1. C2Br4 in P21/c, at 2 GPa: HSE06+D3 calculated direct gap Eg,dir 4.483 eV, hole conductivity effective mass (directional harmonic mean) 2.057 mₑ
2. Bi2Ge2O7 in Fd-3m, [001] axis strained uniaxially by +2.4%: HSE calculated direct gap Eg,dir 4.295 eV, hole conductivity effective mass (directional harmonic mean) 2.385 mₑ, energy relative to the unstrained structure 4.931 meV atom⁻¹, σ (uniaxial, tension positive) 5.779 GPa
3. rock-salt CaO in Fm-3m: HSE calculated direct gap Eg,dir 5.744 eV; vs measured: smallest direct gap = 6.88 eV (NaCl type, single crystal, 2 K, direct gap at X point)
4. Na2LiWO3Cl3 in R3: DSH calculated direct gap Eg,dir 6.290 eV
5. AuAl2S3I in Cm: DD-RSH-CAM calculated direct gap Eg,dir 2.998 eV
6. tungsten(VI) oxytetrabromide (WOBr4) in I4, (001) plane strained biaxially by -0.75%: rev-vdW-DF2 calculated direct gap Eg,dir 0.966 eV
7. C2H6Cl5SeTa in Cmc21, (001) biaxial strain, ε∥ = +2%, ε⊥ = 0: rVV10 calculated direct gap Eg,dir 2.133 eV
8. Ba2SrS3 in P-3m1: r2SCAN50 calculated direct gap Eg,dir 5.896 eV
9. B6As5Sb in Pm: HSE calculated direct gap Eg,dir 1.720 eV, median ħω of optical transitions 6.258 eV
10. vysotskite (palladium(II) sulfide) in P42/m, ε = +2.4% along [100], all other strain components zero: r²SCAN (remark: doubtful: the gap is so narrow that the bands may be crossed or inverted) calculated direct gap Eg,dir 0.206 eV; vs measured: PdS (P42/m): band gap = 1.6 eV (approximate, n-type)
11. higher manganese silicide Mn4Si7, [001] axis strained uniaxially by +0.8%: HISS calculated direct gap Eg,dir 1.494 eV; vs measured: Mn4Si7 (P-4c2): smallest direct gap = 0.9 eV (film, optical absorption)
12. C8H4N2Se2 in P21/c: MN12-SX calculated direct gap Eg,dir 3.727 eV